Computed values

## Co6Zn3Si2Ge [Cmmm], -1% biaxial strain in the (001) plane
HSE12 results
theoretical band gap: 0.00 eV

## orthorhombic Mg1 P2 [Pna2$_{1}$]
GGA-PBEsol results
remark: without LO-TO splitting
highest-frequency Γ mode without LO–TO splitting: 463 cm-1

## trigonal S2 Se4 Sn1 Zr2 [P3m1], in the Zr$_{2}$TiS$_{2}$Se$_{4}$ lattice
rVV10 results
lowest q = 0 optical phonon frequency ν$_{opt}$ (minus sign if imaginary): 25.11 cm-1

## tetragonal Ca1 Mn1 P2 Rh1 [I$\bar{4}$m2], +1% [100] uniaxial strain, lateral dimensions fixed
HSE06 hybrid DFT results
remark: without LO-TO splitting
highest-frequency Γ mode without LO–TO splitting: 401 cm-1

## Cu2ZnCl4 [P-42m]
HSE06 hybrid DFT results
ρ$_{calc}$: 3.490 g/cc
mean nearest-neighbor separation: 2.313 angstrom
a: 5.480 angstrom
c-axis lattice parameter: 5.296 angstrom
average Cl-site bond length (3 nearest neighbors): 2.337 angstrom

## rhombohedral Ga5 In2 P7 [R3m]
GGA-PBEsol results
V/N: 21.6 Å3/atom

## monoclinic Al1 B1 F8 Mg1 [Cm]
vdW-DF2 results
effective mass of electrons: 0.61 mₑ

## tetragonal Ag4 Br5 Na1 [I4/mmm], (001) in-plane biaxial strain of +1.6%
GGA-PBEsol results
lowest q = 0 optical phonon frequency ν$_{opt}$ (minus sign if imaginary): 18.49 cm-1

## tetragonal As2 Ba1 Cu2 [P4/nmm]
HSE06 hybrid DFT results
V/N: 20.0 Å3/atom

## tetragonal Ni1 Pd2 Ta1 [P4/mmm], (001) in-plane biaxial strain of -2.4%
r2SCAN+rVV10 results
net magnetic moment μ: 0.19 μ_B/atom

## orthorhombic Br1 Cs2 I3 Pb1 [Immm]
MGGAC results
effective mass of electrons: 0.24 mₑ

## ZrPdNiGa [F-43m], on the lattice of ZrPdNiSn
HSEsol results
spin polarization P close to the Fermi level: -0.61 %
maximum spin magnetic moment on a single atom: 0.260 μB

## tetragonal Ga2 In1 Pd4 Sc1 [P4/mmm]
r2SCAN+D3(BJ)-ATM results
near-Fermi-level density of states (DOS, window half-width ≈ 0.2 eV): 0.423 states/eV per atom

## tetragonal Ge1 Nb1 Pd1 [I4/mmm]
GGA-PBEsol results
intrinsic resistivity at 300 K: 52.6 μΩ-cm

## hexagonal As1 B1 Ga1 N1 [P$\bar{6}$m2]
rev-vdW-DF2 results
lowest q = 0 optical phonon frequency ν$_{opt}$ (minus sign if imaginary): 30.34 cm-1

## rhombohedral Na4 P2 Ra1 [R$\bar{3}$m]
GGA-PBEsol results
theoretical E$_{g}$ (direct): 0.724 eV

## tetragonal Cd1 S4 Zn3 [P$\bar{4}$m2]
WC results
V/N: 20.5 Å3/atom

## tetragonal Ba1 Sn1 Sr1 [P4/nmm]
MS0 results
theoretical band gap: 0.30 eV

## orthorhombic Mo1 Ni3 [Pmmn]
GGA-PBEsol results
V/N: 11.4 Å3/atom
observed: volume 11.90 Å³/atom (diffraction)

## bcc Ta, +6.75% shear, axes [110] and [001]
HSE06 hybrid DFT results
theoretical band gap: 0.00 eV
observed: unstrained Ta (Im-3m): band gap 0 eV (a metal, no gap)

## rhombohedral Ba1 Na4 P2 [R$\bar{3}$m]
r2SCAN meta-GGA results
V/N: 25.3 Å3/atom

## trigonal As1 Ba1 O6 Sb1 [P312]
SevenNet-l3i5+D3(BJ) (machine-learned potential) results
V/N: 14.9 Å3/atom

## trigonal Li2 Na1 P2 Y1 [P$\bar{3}$m1]
GGA-PBEsol results
ΔH$_{f}$: -0.94 eV atom⁻¹

## MgHg3S2Te2 [R3m]
rev-vdW-DF2 results
theoretical band gap: 0.00 eV